Relaxed structures from a DFT study of B on Mo's site in MoSe2 (P63/mmc)

They can include metastable forms and reference structures, such as a clean host or a free molecule. Learned potentials proposed many of the starting structures, and made any amorphous part.

A periodic cell (BMo37Se76, charge -2, atomic moments summing to 0.8 μB), relaxed in r2SCAN+rVV10:
114
Lattice="-11.5687 -8.5875 0 -13.2214 5.725 0 -6.6107 0 -13.0926" pbc="T T T"
Se -16.422 -7.73 -11.578
Se -14.902 -4.783 -11.555
Se -18.216 -4.626 -11.573
Se -24.768 -4.797 -11.493
Se -21.491 -4.809 -11.483
Se -26.383 -1.944 -11.547
Se -23.128 -1.908 -11.497
Se -13.204 -1.897 -11.489
Se -19.859 -1.849 -11.53
Se -16.523 -1.842 -11.543
Se -9.874 -1.846 -11.453
Se -14.84 0.945 -11.499
Se -24.791 0.963 -11.507
Se -21.51 0.98 -11.493
Se -18.182 0.978 -11.499
Se -11.487 0.958 -11.451
Se -19.87 3.836 -11.487
Se -16.486 3.769 -11.534
Se -19.256 -7.298 -10.823
Mo -14.841 -6.735 -9.944
Mo -26.432 -3.835 -9.859
Mo -16.559 -3.759 -9.94
Mo -13.244 -3.83 -9.868
Mo -19.913 -3.735 -9.877
Mo -24.794 -0.957 -9.853
Mo -18.184 -0.94 -9.86
Mo -18.148 4.662 -9.881
Mo -23.14 -3.817 -9.835
Mo -14.876 -0.954 -9.843
Mo -11.558 -0.952 -9.806
Mo -21.491 -0.923 -9.838
Mo -23.161 1.925 -9.826
Mo -19.843 1.913 -9.837
Mo -16.497 1.897 -9.844
Mo -13.204 1.888 -9.823
Mo -8.242 -0.992 -9.728
Mo -9.936 1.948 -9.726
B -18.414 -6.813 -8.979
Se -16.633 -7.643 -8.34
Se -18.242 -4.856 -8.336
Se -14.951 -4.816 -8.284
Se -11.606 -4.777 -8.193
Se -21.494 -4.712 -8.153
Se -26.47 -1.918 -8.211
Se -23.148 -1.897 -8.187
Se -19.835 -1.877 -8.181
Se -16.55 -1.929 -8.204
Se -13.239 -1.939 -8.186
Se -14.868 0.94 -8.175
Se -21.501 0.967 -8.175
Se -18.175 0.954 -8.194
Se -19.785 3.784 -8.156
Se -16.504 3.8 -8.184
Se -13.224 3.814 -8.182
Se -9.938 -1.936 -8.126
Se -11.597 0.944 -8.122
Se -8.349 0.904 -7.928
Se -18.176 -6.677 -4.937
Se -14.878 -6.681 -4.945
Se -11.564 -6.677 -4.94
Se -23.138 -3.815 -4.936
Se -19.832 -3.816 -4.939
Se -16.528 -3.819 -4.944
Se -13.223 -3.82 -4.94
Se -9.917 -3.817 -4.935
Se -21.486 -0.955 -4.936
Se -18.179 -0.953 -4.942
Se -14.872 -0.953 -4.942
Se -11.568 -0.955 -4.935
Se -8.262 -0.961 -4.93
Se -4.958 -0.953 -4.94
Se -19.832 1.906 -4.937
Se -16.527 1.911 -4.939
Se -13.22 1.912 -4.936
Se -9.919 1.912 -4.931
Se -14.873 4.771 -4.94
Mo -13.219 -7.631 -3.286
Mo -21.485 -4.768 -3.274
Mo -18.178 -4.769 -3.277
Mo -14.875 -4.773 -3.281
Mo -11.57 -4.77 -3.275
Mo -8.263 -4.772 -3.277
Mo -23.136 -1.908 -3.274
Mo -19.831 -1.907 -3.279
Mo -16.525 -1.909 -3.283
Mo -13.223 -1.911 -3.278
Mo -9.917 -1.909 -3.273
Mo -6.606 -1.909 -3.275
Mo -18.177 0.955 -3.279
Mo -14.873 0.956 -3.279
Mo -11.57 0.955 -3.275
Mo -8.261 0.955 -3.278
Mo -4.955 0.954 -3.277
Mo -16.526 3.82 -3.278
Mo -13.221 3.82 -3.276
Se -14.867 -6.682 -1.619
Se -11.57 -6.68 -1.615
Se -23.138 -3.815 -1.612
Se -19.831 -3.815 -1.617
Se -16.524 -3.815 -1.619
Se -13.226 -3.819 -1.617
Se -9.919 -3.817 -1.612
Se -6.61 -3.819 -1.616
Se -21.483 -0.957 -1.613
Se -18.176 -0.954 -1.622
Se -14.876 -0.954 -1.621
Se -11.572 -0.955 -1.616
Se -8.261 -0.954 -1.617
Se -4.956 -0.953 -1.614
Se -16.525 1.911 -1.617
Se -13.223 1.911 -1.615
Se -9.915 1.907 -1.616
Se -6.608 1.91 -1.617
Se -14.874 4.78 -1.617

A periodic cell (BMo17Se36, charge +1), relaxed in HSE06:
54
Lattice="9.916 0 0 4.958 8.5875 0 0 0 13.0926" pbc="T T T"
Se 8.129 0.868 1.401
Se 4.975 6.615 1.648
Se 8.267 6.686 1.645
Se 4.875 0.945 1.673
Se 6.572 3.858 1.655
Se 11.516 6.609 1.675
Se 1.536 0.918 1.79
Se 9.827 3.742 1.788
Se 3.226 3.771 1.794
B 9.662 1.763 2.385
Mo 6.588 1.96 3.21
Mo 13.26 7.579 3.206
Mo 4.945 4.759 3.344
Mo 9.906 7.631 3.322
Mo 3.307 1.847 3.421
Mo 11.519 4.794 3.42
Mo 8.185 4.862 3.367
Mo 6.637 7.516 3.361
Se 8.849 1.287 4.253
Se 5.078 0.958 4.937
Se 11.63 6.778 4.933
Se 1.733 0.846 4.991
Se 3.288 3.807 5.012
Se 6.626 3.77 4.965
Se 9.861 3.95 4.998
Se 4.923 6.705 4.965
Se 8.29 6.703 5.045
Se 3.309 1.905 8.161
Se 6.621 1.905 8.165
Se 9.917 1.908 8.166
Se 4.961 4.772 8.161
Se 8.274 4.772 8.163
Se 11.568 4.774 8.159
Se 6.616 7.64 8.163
Se 9.926 7.639 8.165
Se 13.228 7.643 8.165
Mo 1.661 0.96 9.799
Mo 4.967 0.962 9.796
Mo 8.274 0.961 9.807
Mo 3.311 3.821 9.791
Mo 6.621 3.824 9.791
Mo 9.925 3.823 9.798
Mo 4.969 6.685 9.793
Mo 8.273 6.686 9.793
Mo 11.579 6.683 9.795
Se 3.309 1.913 11.433
Se 6.611 1.919 11.43
Se 9.924 1.912 11.438
Se 4.96 4.771 11.427
Se 8.267 4.775 11.43
Se 11.576 4.772 11.432
Se 6.617 7.635 11.431
Se 9.922 7.635 11.43
Se 13.229 7.626 11.43

A periodic cell (BMo17Se36, net moment 1 μB), relaxed in HSE06 with forces of up to 0.11 eV/Å left:
54
Lattice="9.916 0 0 4.958 8.5875 0 0 0 13.0926" pbc="T T T"
Se 3.257 3.79 1.536
Se 9.872 3.978 1.541
Se 8.275 6.704 1.53
Se 1.741 0.851 1.563
Se 5.09 0.956 1.597
Se 6.613 3.783 1.599
Se 4.92 6.683 1.588
Se 11.64 6.795 1.604
Se 8.888 1.314 2.293
Mo 3.324 1.818 3.132
Mo 11.505 4.823 3.131
Mo 4.913 4.738 3.203
Mo 8.192 4.85 3.197
Mo 6.601 7.519 3.208
Mo 9.923 7.64 3.219
Mo 6.6 1.946 3.33
Mo 13.271 7.597 3.331
B 9.685 1.787 4.149
Se 1.535 0.92 4.763
Se 9.835 3.749 4.77
Se 3.194 3.752 4.751
Se 4.897 0.94 4.879
Se 6.563 3.856 4.879
Se 4.964 6.596 4.892
Se 11.531 6.633 4.873
Se 8.266 6.688 4.886
Se 8.166 0.891 5.137
Se 3.307 1.911 8.183
Se 6.608 1.916 8.184
Se 9.924 1.914 8.18
Se 4.957 4.77 8.185
Se 8.267 4.774 8.183
Se 11.573 4.772 8.183
Se 6.614 7.635 8.183
Se 9.921 7.637 8.184
Se 13.227 7.627 8.185
Mo 1.66 0.96 9.819
Mo 4.965 0.962 9.82
Mo 8.272 0.961 9.809
Mo 3.31 3.821 9.822
Mo 6.618 3.824 9.819
Mo 9.923 3.823 9.819
Mo 4.966 6.684 9.821
Mo 8.271 6.686 9.819
Mo 11.577 6.684 9.82
Se 3.308 1.906 11.457
Se 6.622 1.908 11.452
Se 9.915 1.908 11.453
Se 4.961 4.772 11.455
Se 8.267 4.773 11.452
Se 11.569 4.775 11.457
Se 6.614 7.636 11.453
Se 9.923 7.637 11.454
Se 13.226 7.644 11.452

A periodic cell (BMo17Se36, charge -2, net moment 1 μB), relaxed in HSE06:
54
Lattice="9.916 0 0 4.958 8.5875 0 0 0 13.0926" pbc="T T T"
Se 1.75 0.866 1.534
Se 9.887 3.954 1.53
Se 5.074 0.955 1.593
Se 3.257 3.792 1.566
Se 6.597 3.783 1.607
Se 4.919 6.681 1.606
Se 8.289 6.698 1.559
Se 11.624 6.785 1.594
Se 8.833 1.284 2.259
Mo 3.341 1.839 3.16
Mo 4.914 4.744 3.214
Mo 8.196 4.822 3.193
Mo 11.523 4.834 3.158
Mo 6.616 7.545 3.195
Mo 9.929 7.643 3.227
Mo 6.585 1.938 3.336
Mo 13.236 7.592 3.337
B 9.673 1.768 4.091
Se 1.529 0.936 4.727
Se 9.842 3.717 4.729
Se 3.215 3.768 4.781
Se 4.905 0.941 4.902
Se 6.574 3.869 4.876
Se 4.982 6.618 4.88
Se 11.528 6.638 4.9
Se 8.261 6.681 4.863
Se 8.173 0.897 5.126
Se 3.306 1.91 8.181
Se 6.61 1.916 8.18
Se 9.926 1.916 8.18
Se 4.958 4.771 8.181
Se 8.27 4.775 8.182
Se 11.57 4.771 8.181
Se 6.616 7.637 8.182
Se 9.918 7.637 8.182
Se 13.228 7.63 8.18
Mo 1.66 0.96 9.824
Mo 4.964 0.962 9.82
Mo 8.273 0.961 9.808
Mo 3.31 3.82 9.82
Mo 6.618 3.825 9.819
Mo 9.922 3.824 9.825
Mo 4.967 6.684 9.819
Mo 8.27 6.686 9.822
Mo 11.577 6.684 9.819
Se 3.309 1.908 11.464
Se 6.622 1.909 11.453
Se 9.916 1.908 11.46
Se 4.961 4.772 11.46
Se 8.265 4.773 11.462
Se 11.572 4.776 11.463
Se 6.613 7.637 11.462
Se 9.924 7.638 11.458
Se 13.227 7.642 11.454

A periodic cell (BMo17Se36, charge -1, net moment 2 μB), relaxed in HSE06 with forces of up to 0.11 eV/Å left:
54
Lattice="9.916 0 0 4.958 8.5875 0 0 0 13.0926" pbc="T T T"
Se 1.775 0.852 1.512
Se 9.89 3.925 1.548
Se 8.319 6.673 1.534
Se 5.068 0.959 1.598
Se 3.273 3.811 1.553
Se 6.593 3.781 1.595
Se 4.928 6.71 1.617
Se 11.61 6.771 1.578
Se 8.82 1.284 2.258
Mo 3.339 1.872 3.159
Mo 4.921 4.758 3.211
Mo 8.188 4.81 3.194
Mo 11.532 4.818 3.153
Mo 6.688 7.581 3.159
Mo 9.927 7.628 3.222
Mo 6.578 1.947 3.338
Mo 13.171 7.599 3.337
B 9.664 1.737 4.102
Se 1.545 0.944 4.733
Se 9.835 3.693 4.726
Se 3.233 3.787 4.787
Se 4.996 6.668 4.846
Se 4.894 0.941 4.893
Se 6.565 3.878 4.887
Se 11.504 6.615 4.903
Se 8.267 6.678 4.861
Se 8.144 0.89 5.133
Se 3.308 1.912 8.173
Se 6.61 1.918 8.174
Se 9.926 1.915 8.172
Se 4.96 4.774 8.173
Se 8.27 4.775 8.173
Se 11.572 4.772 8.173
Se 6.617 7.637 8.174
Se 9.921 7.638 8.174
Se 13.228 7.629 8.173
Mo 1.662 0.96 9.813
Mo 4.966 0.963 9.811
Mo 8.273 0.962 9.799
Mo 3.312 3.823 9.811
Mo 6.619 3.826 9.81
Mo 9.924 3.824 9.813
Mo 4.968 6.686 9.811
Mo 8.272 6.686 9.812
Mo 11.578 6.685 9.81
Se 6.623 1.91 11.444
Se 9.917 1.909 11.448
Se 4.963 4.775 11.449
Se 8.268 4.773 11.449
Se 9.924 7.638 11.446
Se 13.227 7.644 11.444
Se 3.311 1.91 11.45
Se 11.573 4.775 11.45
Se 6.616 7.636 11.45

A periodic cell (BMo17Se36, net moment 1 μB), relaxed in HSE06:
54
Lattice="9.916 0 0 4.958 8.5875 0 0 0 13.0926" pbc="T T T"
Se 1.763 0.864 1.52
Se 9.894 3.966 1.518
Se 8.314 6.711 1.522
Se 5.067 0.952 1.573
Se 3.275 3.802 1.551
Se 6.612 3.778 1.606
Se 4.919 6.699 1.608
Se 11.62 6.781 1.574
Se 8.804 1.27 2.242
Mo 3.347 1.857 3.153
Mo 4.924 4.75 3.212
Mo 8.227 4.848 3.163
Mo 11.544 4.831 3.152
Mo 6.657 7.563 3.161
Mo 9.929 7.641 3.219
Mo 6.552 1.899 3.341
Mo 13.182 7.588 3.344
B 9.637 1.752 4.102
Se 1.525 0.949 4.723
Se 9.848 3.715 4.729
Se 3.233 3.778 4.782
Se 4.878 0.93 4.911
Se 6.603 3.865 4.862
Se 4.995 6.647 4.861
Se 11.506 6.62 4.911
Se 8.267 6.686 4.859
Se 8.132 0.877 5.136
Se 3.308 1.912 8.179
Se 6.609 1.917 8.178
Se 9.926 1.915 8.176
Se 4.961 4.773 8.179
Se 8.27 4.776 8.179
Se 11.573 4.771 8.179
Se 6.617 7.637 8.179
Se 9.921 7.637 8.18
Se 13.229 7.628 8.179
Mo 1.662 0.961 9.817
Mo 4.967 0.963 9.815
Mo 8.274 0.962 9.803
Mo 3.314 3.823 9.816
Mo 6.621 3.826 9.814
Mo 9.925 3.824 9.817
Mo 4.969 6.685 9.815
Mo 8.273 6.686 9.816
Mo 11.579 6.685 9.814
Se 6.623 1.909 11.446
Se 9.916 1.909 11.449
Se 9.924 7.637 11.448
Se 13.228 7.643 11.445
Se 3.31 1.909 11.453
Se 4.965 4.774 11.451
Se 8.268 4.774 11.451
Se 11.573 4.775 11.452
Se 6.616 7.636 11.452

A periodic cell (BMo17Se36, charge +1), relaxed in DD-RSH-CAM with forces of up to 0.11 eV/Å left:
54
Lattice="9.916 0 0 4.958 8.5875 0 0 0 13.0926" pbc="T T T"
Se 8.123 0.865 1.404
Se 4.98 6.613 1.646
Se 4.877 0.947 1.677
Se 6.573 3.862 1.654
Se 11.517 6.608 1.68
Se 8.269 6.686 1.653
Se 1.539 0.92 1.8
Se 9.828 3.745 1.797
Se 3.231 3.773 1.793
B 9.662 1.763 2.384
Mo 6.588 1.965 3.218
Mo 13.264 7.577 3.209
Mo 4.947 4.76 3.346
Mo 9.906 7.632 3.327
Mo 3.308 1.856 3.425
Mo 11.525 4.788 3.424
Mo 8.181 4.856 3.371
Mo 6.631 7.518 3.363
Se 8.85 1.289 4.25
Se 5.077 0.958 4.94
Se 11.63 6.775 4.933
Se 1.724 0.847 4.997
Se 3.291 3.81 5.014
Se 6.623 3.772 4.972
Se 9.856 3.94 5.007
Se 4.923 6.702 4.97
Se 8.289 6.703 5.046
Se 3.308 1.903 8.156
Se 6.62 1.905 8.164
Se 9.918 1.907 8.163
Se 4.961 4.771 8.157
Se 8.275 4.771 8.156
Se 11.567 4.773 8.153
Se 6.615 7.641 8.158
Se 9.927 7.639 8.162
Se 13.228 7.641 8.163
Mo 1.661 0.96 9.795
Mo 4.966 0.963 9.793
Mo 8.275 0.961 9.804
Mo 3.312 3.821 9.785
Mo 6.621 3.824 9.786
Mo 9.926 3.823 9.794
Mo 4.969 6.686 9.79
Mo 8.273 6.686 9.787
Mo 11.58 6.683 9.792
Se 3.308 1.914 11.43
Se 6.612 1.919 11.429
Se 9.924 1.912 11.436
Se 4.959 4.771 11.423
Se 8.267 4.775 11.427
Se 11.577 4.772 11.428
Se 6.618 7.634 11.428
Se 9.921 7.634 11.426
Se 13.229 7.627 11.428

A periodic cell (BMo17Se36, net moment 1 μB), relaxed in DD-RSH-CAM with forces of up to 0.13 eV/Å left:
54
Lattice="9.916 0 0 4.958 8.5875 0 0 0 13.0926" pbc="T T T"
Se 1.748 0.841 1.539
Se 3.262 3.797 1.532
Se 9.867 3.951 1.548
Se 8.287 6.687 1.519
Se 5.084 0.96 1.601
Se 6.602 3.78 1.587
Se 4.927 6.695 1.592
Se 11.632 6.791 1.59
Se 8.887 1.318 2.297
Mo 3.316 1.839 3.129
Mo 11.511 4.824 3.128
Mo 4.912 4.75 3.201
Mo 8.173 4.832 3.198
Mo 6.637 7.529 3.192
Mo 9.922 7.634 3.214
Mo 6.601 1.957 3.327
Mo 13.248 7.599 3.326
B 9.69 1.768 4.155
Se 1.556 0.915 4.763
Se 9.836 3.739 4.755
Se 3.202 3.761 4.754
Se 4.894 0.942 4.871
Se 6.554 3.865 4.885
Se 4.97 6.617 4.881
Se 11.523 6.628 4.877
Se 8.269 6.685 4.883
Se 8.154 0.886 5.14
Se 3.308 1.912 8.186
Se 6.608 1.917 8.186
Se 9.924 1.914 8.181
Se 4.956 4.771 8.189
Se 8.267 4.775 8.186
Se 11.573 4.771 8.186
Se 6.615 7.634 8.187
Se 9.92 7.637 8.187
Se 13.227 7.628 8.187
Mo 1.66 0.96 9.822
Mo 4.965 0.963 9.823
Mo 8.272 0.962 9.811
Mo 3.309 3.821 9.828
Mo 6.618 3.825 9.824
Mo 9.923 3.823 9.822
Mo 4.966 6.684 9.825
Mo 8.271 6.686 9.825
Mo 11.577 6.685 9.823
Se 3.308 1.905 11.463
Se 6.621 1.908 11.455
Se 9.915 1.908 11.456
Se 4.96 4.772 11.46
Se 8.268 4.772 11.458
Se 11.567 4.775 11.462
Se 6.614 7.638 11.459
Se 9.924 7.638 11.458
Se 13.225 7.643 11.455

A periodic cell (BMo17Se36, charge -2, net moment 1 μB), relaxed in DD-RSH-CAM:
54
Lattice="9.916 0 0 4.958 8.5875 0 0 0 13.0926" pbc="T T T"
Se 1.747 0.866 1.53
Se 9.887 3.953 1.526
Se 5.071 0.954 1.59
Se 3.258 3.793 1.565
Se 6.6 3.782 1.608
Se 4.919 6.684 1.607
Se 8.291 6.7 1.553
Se 11.622 6.783 1.592
Se 8.835 1.285 2.261
Mo 3.339 1.84 3.16
Mo 4.916 4.745 3.214
Mo 8.202 4.827 3.192
Mo 11.523 4.832 3.158
Mo 6.623 7.546 3.193
Mo 9.928 7.642 3.227
Mo 6.582 1.932 3.336
Mo 13.229 7.592 3.337
B 9.673 1.768 4.095
Se 1.531 0.936 4.729
Se 9.843 3.719 4.731
Se 3.217 3.77 4.781
Se 4.902 0.939 4.905
Se 6.576 3.867 4.875
Se 4.982 6.62 4.879
Se 11.525 6.637 4.902
Se 8.262 6.681 4.867
Se 8.171 0.896 5.129
Se 3.306 1.91 8.18
Se 6.61 1.916 8.18
Se 9.926 1.916 8.179
Se 4.957 4.771 8.18
Se 8.27 4.775 8.181
Se 11.569 4.771 8.181
Se 6.616 7.637 8.181
Se 9.918 7.637 8.182
Se 13.228 7.629 8.179
Mo 1.661 0.96 9.824
Mo 4.964 0.962 9.82
Mo 8.274 0.961 9.808
Mo 3.31 3.82 9.82
Mo 6.618 3.825 9.819
Mo 9.923 3.824 9.826
Mo 4.967 6.684 9.819
Mo 8.27 6.686 9.823
Mo 11.577 6.684 9.819
Se 3.309 1.907 11.465
Se 6.622 1.909 11.454
Se 9.915 1.908 11.461
Se 4.961 4.772 11.461
Se 8.265 4.773 11.463
Se 11.571 4.775 11.464
Se 6.613 7.637 11.464
Se 9.924 7.638 11.459
Se 13.227 7.642 11.454

A periodic cell (BMo17Se36, charge -1, net moment 2 μB), relaxed in DD-RSH-CAM with forces of up to 0.20 eV/Å left:
54
Lattice="9.916 0 0 4.958 8.5875 0 0 0 13.0926" pbc="T T T"
Se 1.733 0.878 1.535
Se 3.283 3.806 1.55
Se 9.887 3.96 1.511
Se 8.29 6.718 1.532
Se 5.057 0.955 1.587
Se 6.621 3.783 1.609
Se 4.915 6.692 1.596
Se 11.617 6.769 1.587
Se 8.829 1.278 2.258
Mo 3.326 1.865 3.153
Mo 4.934 4.748 3.209
Mo 11.547 4.809 3.153
Mo 8.246 4.851 3.169
Mo 6.619 7.554 3.184
Mo 9.92 7.64 3.219
Mo 6.569 1.91 3.335
Mo 13.216 7.582 3.335
B 9.648 1.768 4.104
Se 1.518 0.945 4.725
Se 9.85 3.724 4.738
Se 3.241 3.781 4.786
Se 4.878 0.938 4.895
Se 6.604 3.863 4.857
Se 4.987 6.626 4.878
Se 11.515 6.62 4.895
Se 8.262 6.686 4.864
Se 8.145 0.879 5.132
Se 3.308 1.911 8.174
Se 6.61 1.916 8.174
Se 9.926 1.915 8.171
Se 4.96 4.772 8.175
Se 8.271 4.775 8.175
Se 11.572 4.771 8.174
Se 6.617 7.637 8.174
Se 9.92 7.637 8.175
Se 13.229 7.628 8.174
Mo 1.662 0.961 9.814
Mo 4.965 0.963 9.812
Mo 8.274 0.961 9.8
Mo 3.313 3.821 9.813
Mo 6.62 3.825 9.812
Mo 9.925 3.824 9.815
Mo 4.969 6.684 9.813
Mo 8.272 6.686 9.814
Mo 11.579 6.684 9.811
Se 6.623 1.909 11.445
Se 9.917 1.908 11.449
Se 9.925 7.638 11.448
Se 13.228 7.642 11.445
Se 3.31 1.909 11.454
Se 4.964 4.772 11.451
Se 8.268 4.773 11.451
Se 11.573 4.775 11.452
Se 6.615 7.638 11.452

A periodic cell (BMo17Se36, net moment 1 μB), relaxed in DD-RSH-CAM:
54
Lattice="9.916 0 0 4.958 8.5875 0 0 0 13.0926" pbc="T T T"
Se 1.762 0.864 1.517
Se 3.274 3.802 1.55
Se 9.894 3.965 1.515
Se 8.314 6.711 1.52
Se 5.068 0.952 1.571
Se 6.611 3.778 1.605
Se 4.918 6.699 1.607
Se 11.62 6.781 1.572
Se 8.807 1.272 2.243
Mo 3.347 1.857 3.152
Mo 4.924 4.749 3.212
Mo 8.227 4.847 3.162
Mo 11.543 4.831 3.151
Mo 6.657 7.563 3.159
Mo 9.929 7.641 3.217
Mo 6.552 1.899 3.341
Mo 13.182 7.588 3.344
B 9.638 1.753 4.105
Se 1.528 0.948 4.724
Se 9.848 3.718 4.731
Se 3.233 3.777 4.782
Se 4.878 0.929 4.912
Se 6.603 3.866 4.863
Se 4.995 6.647 4.862
Se 11.505 6.62 4.912
Se 8.268 6.686 4.859
Se 8.132 0.877 5.14
Se 3.308 1.912 8.179
Se 6.609 1.917 8.178
Se 9.926 1.915 8.175
Se 4.961 4.773 8.178
Se 8.27 4.776 8.178
Se 11.573 4.771 8.178
Se 6.617 7.637 8.179
Se 9.92 7.637 8.18
Se 13.229 7.628 8.178
Mo 1.662 0.961 9.817
Mo 4.967 0.963 9.815
Mo 8.274 0.962 9.803
Mo 3.314 3.823 9.817
Mo 6.621 3.826 9.815
Mo 9.925 3.824 9.817
Mo 4.969 6.685 9.816
Mo 8.273 6.686 9.816
Mo 11.579 6.685 9.814
Se 6.623 1.909 11.447
Se 9.916 1.908 11.45
Se 9.924 7.637 11.449
Se 13.227 7.643 11.446
Se 3.31 1.909 11.454
Se 4.965 4.774 11.453
Se 8.268 4.773 11.452
Se 11.572 4.775 11.453
Se 6.615 7.637 11.453

A periodic cell (BMo17Se36, charge -1), relaxed in HSE06 with forces of up to 0.13 eV/Å left:
54
Lattice="9.916 0 0 4.958 8.5875 0 0 0 13.0926" pbc="T T T"
Se 1.734 0.852 1.549
Se 3.246 3.787 1.532
Se 9.865 3.947 1.546
Se 8.269 6.686 1.537
Se 5.09 0.962 1.583
Se 6.593 3.793 1.583
Se 4.923 6.676 1.582
Se 11.636 6.79 1.581
Se 8.923 1.34 2.319
Mo 3.326 1.827 3.131
Mo 11.505 4.827 3.13
Mo 4.898 4.736 3.194
Mo 8.18 4.816 3.197
Mo 6.604 7.538 3.197
Mo 9.93 7.642 3.201
Mo 6.61 1.956 3.31
Mo 13.26 7.608 3.309
B 9.714 1.794 4.156
Se 1.554 0.917 4.759
Se 3.192 3.755 4.752
Se 9.836 3.752 4.762
Se 4.915 0.943 4.866
Se 6.548 3.867 4.87
Se 4.966 6.602 4.871
Se 11.535 6.645 4.865
Se 8.265 6.685 4.854
Se 8.174 0.898 5.127
Se 3.309 1.911 8.176
Se 6.609 1.917 8.176
Se 9.926 1.915 8.172
Se 4.957 4.771 8.179
Se 8.268 4.776 8.176
Se 11.573 4.772 8.176
Se 6.616 7.634 8.176
Se 9.92 7.637 8.177
Se 13.228 7.628 8.176
Mo 1.661 0.959 9.813
Mo 4.966 0.962 9.814
Mo 8.273 0.961 9.8
Mo 3.309 3.82 9.818
Mo 6.618 3.824 9.814
Mo 9.923 3.823 9.814
Mo 4.967 6.684 9.815
Mo 8.272 6.686 9.816
Mo 11.577 6.685 9.814
Se 6.623 1.909 11.446
Se 9.916 1.908 11.448
Se 13.227 7.644 11.446
Se 3.309 1.905 11.454
Se 4.961 4.772 11.451
Se 8.268 4.772 11.451
Se 11.568 4.775 11.453
Se 6.615 7.638 11.451
Se 9.925 7.638 11.451

A periodic cell (BMo17Se36, charge -3), relaxed in HSE06 with forces of up to 0.10 eV/Å left:
54
Lattice="9.916 0 0 4.958 8.5875 0 0 0 13.0926" pbc="T T T"
Se 1.748 0.878 1.498
Se 9.898 3.947 1.495
Se 8.304 6.708 1.549
Se 5.061 0.952 1.575
Se 3.268 3.798 1.573
Se 6.601 3.78 1.607
Se 4.917 6.689 1.609
Se 11.614 6.78 1.58
Se 8.774 1.25 2.22
Mo 3.361 1.852 3.166
Mo 4.929 4.755 3.214
Mo 8.219 4.833 3.172
Mo 11.542 4.846 3.163
Mo 6.637 7.557 3.175
Mo 9.923 7.642 3.228
Mo 6.563 1.919 3.337
Mo 13.207 7.587 3.34
B 9.647 1.75 4.043
Se 1.516 0.958 4.685
Se 9.854 3.695 4.687
Se 3.241 3.784 4.794
Se 4.899 0.939 4.921
Se 6.597 3.871 4.862
Se 4.994 6.638 4.869
Se 11.521 6.637 4.915
Se 8.261 6.679 4.857
Se 8.162 0.894 5.116
Se 3.307 1.91 8.175
Se 6.612 1.915 8.175
Se 9.928 1.917 8.176
Se 4.961 4.772 8.172
Se 8.274 4.777 8.178
Se 11.57 4.77 8.175
Se 6.617 7.64 8.174
Se 9.918 7.638 8.177
Se 13.229 7.63 8.172
Mo 1.662 0.959 9.823
Mo 4.964 0.963 9.816
Mo 8.276 0.961 9.804
Mo 3.314 3.821 9.813
Mo 6.619 3.826 9.814
Mo 9.925 3.825 9.826
Mo 4.97 6.683 9.815
Mo 8.268 6.688 9.82
Mo 11.578 6.683 9.814
Se 3.312 1.91 11.466
Se 6.623 1.91 11.451
Se 9.917 1.908 11.461
Se 4.966 4.773 11.461
Se 8.266 4.775 11.464
Se 11.574 4.776 11.464
Se 6.614 7.639 11.467
Se 9.925 7.638 11.459
Se 13.229 7.641 11.451

A periodic cell (BMo17Se36, charge -1), relaxed in DD-RSH-CAM:
54
Lattice="9.916 0 0 4.958 8.5875 0 0 0 13.0926" pbc="T T T"
Se 3.238 3.783 1.53
Se 8.268 6.686 1.544
Se 1.737 0.846 1.554
Se 5.1 0.966 1.59
Se 6.589 3.797 1.578
Se 9.861 3.953 1.551
Se 4.925 6.671 1.576
Se 11.645 6.798 1.589
Se 8.93 1.344 2.315
Mo 3.325 1.818 3.128
Mo 11.496 4.832 3.127
Mo 4.889 4.731 3.192
Mo 8.161 4.809 3.203
Mo 6.587 7.523 3.203
Mo 9.932 7.643 3.203
Mo 6.625 1.974 3.309
Mo 13.285 7.612 3.308
B 9.72 1.798 4.153
Se 3.182 3.749 4.747
Se 1.554 0.912 4.759
Se 9.832 3.754 4.762
Se 4.924 0.948 4.859
Se 6.538 3.868 4.875
Se 4.962 6.592 4.877
Se 8.265 6.685 4.854
Se 11.545 6.651 4.858
Se 8.182 0.903 5.124
Se 3.308 1.911 8.175
Se 6.609 1.917 8.174
Se 9.925 1.914 8.171
Se 4.956 4.77 8.178
Se 8.268 4.775 8.175
Se 11.572 4.772 8.176
Se 6.616 7.634 8.176
Se 9.92 7.637 8.176
Se 13.228 7.628 8.175
Mo 1.661 0.959 9.813
Mo 4.966 0.962 9.814
Mo 8.273 0.961 9.801
Mo 3.309 3.82 9.818
Mo 6.618 3.824 9.814
Mo 9.923 3.823 9.814
Mo 4.966 6.684 9.815
Mo 8.272 6.686 9.815
Mo 11.578 6.685 9.813
Se 6.622 1.909 11.447
Se 9.915 1.907 11.449
Se 13.227 7.643 11.447
Se 3.309 1.905 11.455
Se 4.961 4.772 11.452
Se 8.268 4.772 11.451
Se 11.568 4.775 11.454
Se 6.614 7.637 11.452
Se 9.925 7.638 11.451
